We ran MACE-MPA-0 (machine-learned potential) on Sc3TiAu4 in P4/mmm and found that its C44 is 49.89 GPa, its VRH Poisson's ratio is 0.329, its aggregate compressional wave velocity VP is 3.637 km s⁻¹, its transverse acoustic velocity vT in polycrystalline form is 1.835 km s⁻¹ and its θD^el is 228.9 K. We ran PET-OMAD-S (machine-learned potential) on YVN2 in R-3m and found that its formation energy from the elements is -1.42 eV/atom. We ran HSE on tetragonal ordered Ba5In0.5Ga0.5 in I4/mmm, #139 and found that its calculated electronic band gap is 0.00 eV. We ran GW (G0W0@PBEsol) on tetragonal Al2 As2 Ga1 Sb1 in I-4m2, #119 (+1.5% uniaxial deformation along [100]) and found that its calculated electronic band gap is 1.56 eV. We ran r²SCAN on hexagonal niobium titanium aluminum carbide (Nb2TiAlC2) in P6_3mc, #186 and found that its formation energy from the elements is -0.77 eV/atom. When Ga3GeCN3 in Pm is calculated with r2SCAN+D3(BJ)-ATM, the calculated electronic band gap is 2.50 eV. We ran MACE-MPA-0 (machine-learned potential) on Mg3NCl2I in Pm (remark: without LO-TO splitting) and found that its highest phonon wavenumber at q = 0 (without LO–TO splitting) is 588 cm^-1. We ran PET-MAD-S 1.6+D3(BJ) (machine-learned potential) on Li2O in Fm-3m (+1.6% biaxial strain in the (110) plane) and found that its mean atomic volume is 7.9 Å³/atom. Measurements on unstrained Li2O (Fm-3m) find a volume of 8.23 Å³/atom (diffraction).